Formula & Space group & Case & Functional & Remark & Result & measured \\
\hline
Mg$_6$Ni(221) slab & Cmcm, No. 63 & spin-restricted & r2SCAN & - & work function 3.69 eV & - \\
Zr2CuGe4 & Cmcm & (010) surface & r2SCAN & - & r2SCAN-calculated energy of nondissociative adsorption of H$_2$O -0.48 eV & - \\
Ce$_2$GdSi$_2$ & P4/mbm, No. 127 & - & r2SCAN & - & formation energy -0.69 eV per atom & - \\
NaCl-type caesium iodide(210) slab & - & - & r2SCAN+rVV10 & - & surface energy γ 0.19 J/m² & - \\
Y$_2$PtZn$_{16}$ & R3m, No. 160 & - & r2SCAN+rVV10 & - & ρ 8.13 g/cm3; energy relative to competing phases 5 meV per atom; cohesive energy per atom 2.55 eV per atom; DOS at the Fermi level 0.32 per eV per atom & - \\
trizinc diantimonide (Zn$_3$Sb$_2$) & P4$_2$/nmc, No. 137 & (100) slab & r2SCAN+rVV10 & - & surface energy γ 0.57 J/m² & - \\
orthorhombic MnAl$_6$ & - & - & r2SCAN & - & signed spin polarisation of the current (majority +, minority −) 0.00 %; minimum plasma energy ħω_p over all directions 2.78 eV; maximum plasma frequency over all directions 3.52 eV; ρλ product 24.3 10⁻¹⁶ Ω m²; minimum ρλ over the transport axes 19.9 10⁻¹⁶ Ω m²; highest ρλ among the transport axes 28.4 10⁻¹⁶ Ω m² & - \\
Al$_{31}$Si$_{16}$SbTe$_{16}$ & P2, No. 3 & - & HSEsol & - & calculated band gap 0.77 eV & - \\
Y$_4$ZrN$_5$ & Immm, No. 71 & - & r2SCAN & - & volume 14.0 A^3/atom & - \\
cubic germanium(II) telluride(100) slab & - & - & r2SCAN & - & E$_{vac}$ − E$_{VBM}$ 4.41 eV & - \\
GdTaSi & P4/nmm & - & r2SCAN & - & formation energy -0.66 eV per atom & - \\
Ni$_3$Sn$_4$(11$\bar{1}$) slab & C2/m, No. 12 & spin-restricted & r2SCAN & - & surface energy γ 1.07 J/m² & - \\
1T-platinum disulphide & - & - & r2SCAN & - & bulk modulus 34 GPa & - \\
CrVO4-type thallic phosphate & - & - & r2SCAN+rVV10 & - & bulk modulus 77 GPa & - \\
delafossite copper tantalum nitride(01$\bar{1}$2) slab & R$\bar{3}$m, No. 166 & - & HSE06, as a correction to r2SCAN+rVV10 & the crystal distorts in a learned potential & ionization potential from the HSE06 hybrid functional 5.59 eV; E$_{vac}$ − E$_C$ (HSE06) 4.07 eV & - \\
UNi$_2$Sn & Fm$\bar{3}$m, No. 225 & - & r2SCAN & - & volume 17.1 A^3/atom & volume = 17.05 Å³/atom (diffraction) \\